ZnIn2Se4 (I-4): theory against experiment

Lattice constant c
- calculated, DFT-PBEsol: 11.48 Å
- calculated, DFT-PBE: 11.77 Å
- calculated, DFT-r2SCAN: 11.64 Å
- experiment: 11.42 Å (defect chalcopyrite, 298 K)
- experiment: 11.4 Å (defect chalcopyrite, 298 K)

Lattice constant a
- calculated, DFT-r2SCAN: 5.748 Å
- calculated, DFT-PBEsol: 5.675 Å
- calculated, DFT-PBE: 5.81 Å
- experiment: 5.711 Å (defect chalcopyrite, 298 K)

Volume
- calculated, r²SCAN+D3(BJ): 26.82 Å³/atom
- calculated, AFQMC on the volume (with the RPA's size correction): 26.61 Å³/atom
- calculated, HSEsol: 26.53 Å³/atom
- calculated, PET-OMat-S+D3(BJ) (machine-learned potential): 26.72 Å³/atom
- calculated, DFT-r2SCAN: 27.46 Å³/atom
- calculated, PET-MAD-S 1.6+D3(BJ) (machine-learned potential): 26.74 Å³/atom
- calculated, MACE-MPA-0 (machine-learned potential): 28.55 Å³/atom
- calculated, DFT (LDA): 25.54 Å³/atom
- calculated, r²SCANh: 27.36 Å³/atom
- calculated, DFT-PBEsol: 26.46 Å³/atom
- calculated, DFT-HSE06: 27.74 Å³/atom
- calculated, DFT-PBE: 28.38 Å³/atom
- calculated, PBE+D4: 26.86 Å³/atom
- calculated, PET-OMAD-S (machine-learned potential): 26.45 Å³/atom
- experiment: 26.60 Å³/atom (diffraction)

Density
- calculated, r²SCAN+rVV10: 5.41 g/cm³
- calculated, DFT-r2SCAN: 5.277 g/cm³
- calculated, DFT-PBEsol: 5.477 g/cm³
- calculated, HSEsol: 5.46 g/cm³
- calculated, r²SCANh: 5.3 g/cm³
- calculated, DFT-PBE: 5.105 g/cm³
- calculated, DFT-HSE06: 5.22 g/cm³
- calculated, optB86b-vdW: 5.35 g/cm³
- experiment: 5.44 g/cm³ (defect chalcopyrite)
- experiment: 5.36 g/cm³ (defect chalcopyrite, 298 K)
- experiment: 5.443 g/cm³ (tetragonal, calculated from measured lattice constants)

Direct gap
- calculated, r²SCANh: 2.02 eV
- calculated, DFT-PBEsol: 0.93 eV
- calculated, GW (G0W0 from r²SCAN): 2.22 eV
- calculated, DFT (LDA): 0.80 eV
- calculated, r²SCAN+D3(BJ): 1.38 eV
- calculated, DFT-HSE06: 1.94 eV
- calculated, DFT-PBE: 0.98 eV
- calculated, HSE06@PBE: 1.70 eV
- calculated, DFT-r2SCAN: 1.49 eV
- calculated, mBJ: 1.93 eV
- calculated, PBEsol+D3: 0.93 eV
- calculated, PW91: 0.94 eV
- calculated, PBE0@PBE: 2.38 eV
- calculated, AM05+U: 1.07 eV
- experiment: 1.82 eV (smallest direct gap, thiogallate, 300 K, optical)

Band gap
- calculated, PBEsol+D3(BJ)+SOC: 0.79 eV
- calculated, DFT-r2SCAN: 1.50 eV
- calculated, DFT (LDA): 0.85 eV
- calculated, mBJ: 1.97 eV
- calculated, HISS: 2.29 eV
- calculated, PBE0@PBE: 2.38 eV
- calculated, GLLB-SC: 1.96 eV
- calculated, r²SCAN+D3(BJ): 1.38 eV
- calculated, optB88-vdW: 0.98 eV
- calculated, GW (G0W0 from r²SCAN): 2.22 eV
- calculated, DFT-HSE06: 1.95 eV
- calculated, PBEsol+D3: 0.93 eV
- calculated, DFT-PBEsol: 0.92 eV
- calculated, DFT-PBE: 0.98 eV
- experiment: 1.82 eV (defect chalcopyrite, 298 K)
- experiment: 1.74 eV (thiogallate, 300 K, indirect, optical)